crystal & symmetry & case & measured & method & remark & result \\
\hline
LaNbVSi$_2$C & P4/mmm & superlattice with a 2 + 2 repeat & - & WC & - & density of states within about 0.4 eV of the Fermi level 0.611 states/eV per atom \\
BaSi$_2$ & P6/mmm & - & BaSi2 (Pnma): formation enthalpy = -140 kJ/mol, or -0.484 eV/atom (powder, Knudsen effusion vapour pressures) & vdW-DF & - & formation energy -0.4 eV/atom \\
Nb3Sb & Pm-3n & - & - & OFR2 & - & density of states within about 0.4 eV of the Fermi level 0.728 states/eV per atom \\
CoFeAl4 & P4/mmm & - & - & PBEsol & - & elastic constant C13 113.8 GPa; elastic constant C33 217.7 GPa; elastic constant C44 161.9 GPa; highest zone-centre vibration of the computed cell 470.2 cm⁻¹; largest spin moment on one atom 0.382 μB; Poisson's ratio (Hill average) 0.256 \\
Ta$_2$Zn$_3$Pt$_3$ & Pmc2$_1$ & superlattice with a 2 + 2 repeat & - & MACE-MPA-0 (machine-learned potential) & - & formation energy -0.3 eV/atom \\
Ta$_2$CSeTe & - & two-dimensional crystal, 2L, parallel, top-layer Te over bottom-layer Ta & - & r²SCAN+rVV10 & doubtful & work function 5.2 eV \\
TaWRh$_4$Ni$_2$ & Amm2 & superlattice with a 1 + 1 repeat & - & WC & - & calculated band gap 0.0 eV \\
Ta$_3$Ag & P4/mmm & - & - & rSCAN & - & density of states within about 0.4 eV of the Fermi level 0.852 states/eV per atom \\
Ti$_2$MgZnGa$_2$ & P$\bar{6}$m2 & superlattice with a 1 + 1 repeat & - & r²SCAN+D3(BJ)-ATM & - & density of states within about 0.4 eV of the Fermi level 0.485 states/eV per atom \\
TaWCo8Cu2 & P-4m2 & 1 + 1 superlattice & - & LDA & - & density of states within about 0.4 eV of the Fermi level 1.445 states/eV per atom \\
Re$_2$S$_2$TeSe & Imm2 & superlattice with a 1 + 1 repeat & - & PBEsol & - & volume 20 Å³/atom \\
Au$_2$In$_3$ & P$\bar{3}$m1 & - & - & HSE06 & - & density of states within about 0.4 eV of the Fermi level 0.312 states/eV per atom \\
RbBrCl$_2$ & R$\bar{3}$m & - & - & r2SCAN & - & electron effective mass 1.15 m_e \\
Hf$_3$Au & P4/mmm & - & - & r2SCAN & - & density of states within about 0.4 eV of the Fermi level 0.814 states/eV per atom \\
CuIrAl$_4$ & P4/mmm & superlattice with a 1 + 1 repeat & - & PBEsol & - & volume 16 Å³/atom \\
Cs$_2$MnCdBr$_6$ & P$\bar{6}$m2 & superlattice with a 2 + 2 repeat & - & HSE06 & not the ground state & density 4.261 g/cm³; mean distance to the nearest neighbour 2.966 Å; lattice constant a 7.812 Å; lattice constant c 13.46 Å; mean distance from Mn to its 6 nearest neighbours 2.706 Å; mean distance from Cd to its 6 nearest neighbours 2.786 Å \\